Within DFT-r2SCAN, a substitutionally disordered alloy of Sc0.875Bi0.125VO4 (I41/amd) is found to have a volume of 12.0 Å³ per atom.

Within DFT-r2SCAN, a random alloy of Ba0.5Ca1.5CuO3 (Immm) is found to have a volume of 13.6 Å³ per atom.

Within r²SCAN+rVV10, KSnP (P63mc) is found to have a volume of 29.1 Å³ per atom.

Ba12V4O19 (C2/m) was studied in DFT-r2SCAN, where its volume equals 17.9 Å³ per atom.

Ni2AsS2 (P63/mmc) was studied in r²SCAN+rVV10, where its volume equals 15.1 Å³ per atom.

Mo4O11 (Pc) was studied in r²SCAN+U, where its volume equals 15.5 Å³ per atom. Experiment gives Mo4O11 (Pna21) a volume of 15.03 Å³/atom (diffraction).

Within DFT-r2SCAN, a substitutionally disordered alloy of LaLuO3 (Ia-3) is found to have a volume of 16.0 Å³ per atom.

Within DFT-r2SCAN, Sc3SiS2 (Immm) is found to have a volume of 18.7 Å³ per atom.

Within DFT-r2SCAN, Bi3RuO7 (C2221) is found to have a volume of 14.2 Å³ per atom.

Within DFT-r2SCAN, LaAu3F12 (R-3c) is found to have a volume of 16.6 Å³ per atom. In experiments on it, the volume is 16.44 Å³/atom (diffraction).

Within r²SCAN+U+rVV10, Co3MnO8 (R-3m) is found to have a volume of 10.1 Å³ per atom.

A substitutionally disordered alloy of Zn0.867Sn0.133O (P63mc) was studied in DFT-r2SCAN (remark: The cell didn't keep the structure that is given, since its atoms moved up to 1.2 Å from their sites, so its values are those of a distorted form), where its volume equals 12.5 Å³ per atom.

Ca3CoIrO6 (R-3c) was studied in DFT-r2SCAN, where its volume equals 11.9 Å³ per atom.

A substitutionally disordered alloy of Y0.25Zr0.75B2 (P6/mmm) was studied in DFT-r2SCAN, where its volume equals 10.7 Å³ per atom.

Within DFT-r2SCAN, a substitutionally disordered alloy of Sr1.5Ca0.5SiO4 (P21/c) is found to have a volume of 13.6 Å³ per atom.

Li2Pt(IO3)6 (P3) was studied in DFT-r2SCAN, where its volume equals 14.6 Å³ per atom.